| formula | space group | functional | volume per atom [Å^3/atom] | experimental value |
|---|---|---|---|---|
| tetragonal aluminum niobium oxide AlNbO4 | P-421m, tetragonal | DFT (r2SCAN) | 10.3 | - |
| tetragonal niobium telluride Nb3Te | P4/nmm, tetragonal | DFT (r2SCAN) | 21.2 | - |
| Zn2GeO4 | P4122 | DFT (r2SCAN) | 10.4 | Zn2GeO4 (R-3): volume = 13.41 Å³/atom (diffraction) |
| monoclinic TlSc31O32(O2)16 | Cm, monoclinic | DFT (r2SCAN) | 10.6 | - |
| monoclinic NaMgBO3 | C2/m, monoclinic | DFT (r2SCAN) | 9.9 | NaMgBO3 (C2/c): volume = 10.02 Å³/atom (295 K, diffraction) |
| FeSi-type PtAl | - | DFT (r2SCAN) | 14.5 | - |
| rhombohedral titanium carbide Ti8C5 | R-3m, rhombohedral | DFT-PBEsol | 12.1 | - |
| Na2SiP2 | Ibam | DFT (r2SCAN) | 21.7 | - |
| orthorhombic titanium chromium germanide Ti4Cr2Ge5 | Ibam, orthorhombic | DFT (r2SCAN) | 15.1 | - |
| BaCr2O4 | Pmmn | hybrid DFT (HSE06) | 13.4 | volume = 13.37 Å³/atom (diffraction) |
| orthorhombic vanadium boride V5B6 | Cmmm, orthorhombic | DFT-PBEsol | 8.5 | - |
| hexagonal La2O2S | - | DFT (r2SCAN) | 19.8 | volume = 19.70 Å³/atom (diffraction) |
| FeCo2 | P4/mmm | OFR2 | 11.0 | - |
| inverse spinel NiAl2O4 | Imma, orthorhombic | hybrid DFT (HSE06) | 9.2 | - |
| ZrSiO4 | I41/amd | DFT (r2SCAN) | 10.9 | volume = 10.99 Å³/atom (diffraction) |
| cinnabar-type HgSe | - | DFT (r2SCAN) | 27.8 | HgSe (F-43m): volume = 28.15 Å³/atom (diffraction) |
| TlRe6Se8Cl3 | P-1 | r²SCAN+rVV10 | 23.1 | - |
| orthorhombic strontium copper scandium selenide SrCuScSe3 | Cmcm, orthorhombic | DFT (r2SCAN) | 22.7 | - |
| hexagonal intermetallic Eu3In | P63/mmc, hexagonal | r²SCAN+rVV10 | 32.4 | - |
| hexagonal scandium indium telluride Sc10In3Te3 | P-62m, hexagonal | r²SCAN+rVV10 | 22.9 | - |
| orthorhombic nickel manganese sulfide NiMn2S4 | Imma, orthorhombic | DFT (r2SCAN) | 17.6 | - |
| tetragonal palladium aluminum germanide Pd5AlGe | P4/mmm, tetragonal | DFT (r2SCAN) | 15.3 | - |
| trigonal intermetallic Zr10Sn7 | P-31m, trigonal | DFT (r2SCAN) | 22.7 | - |
| tetragonal silver bismuth vanadium fluoride Ag8Bi7VF32 | I4/mmm, tetragonal | r²SCAN0 | 14.6 | - |
| tetragonal scandium tin nitride Sc4Sn2N | I4/mmm, tetragonal | DFT (r2SCAN) | 20.4 | - |
| Ti2Pd9Pb | P4/mmm | DFT (r2SCAN) | 15.4 | - |
| cubic erbium magnesium telluride Er2MgTe4 | Fd-3m, cubic | r²SCAN+rVV10 | 34.0 | - |
| rhombohedral AlSiS | R-3m, rhombohedral | r²SCAN+rVV10 | 21.4 | - |
| wurtzite BP | P63mc, hexagonal | DFT (r2SCAN) | 11.7 | BP (F-43m): volume = 11.77 Å³/atom (diffraction) |
| orthorhombic barium titanium oxide Ba4Ti3O10 | Fmm2, orthorhombic | DFT (r2SCAN) | 14.0 | - |
| Mg16NS15 | Fmm2 | r²SCANh | 21.9 | - |
| rhombohedral AlSiSe | R-3m, rhombohedral | DFT (r2SCAN) | 24.1 | - |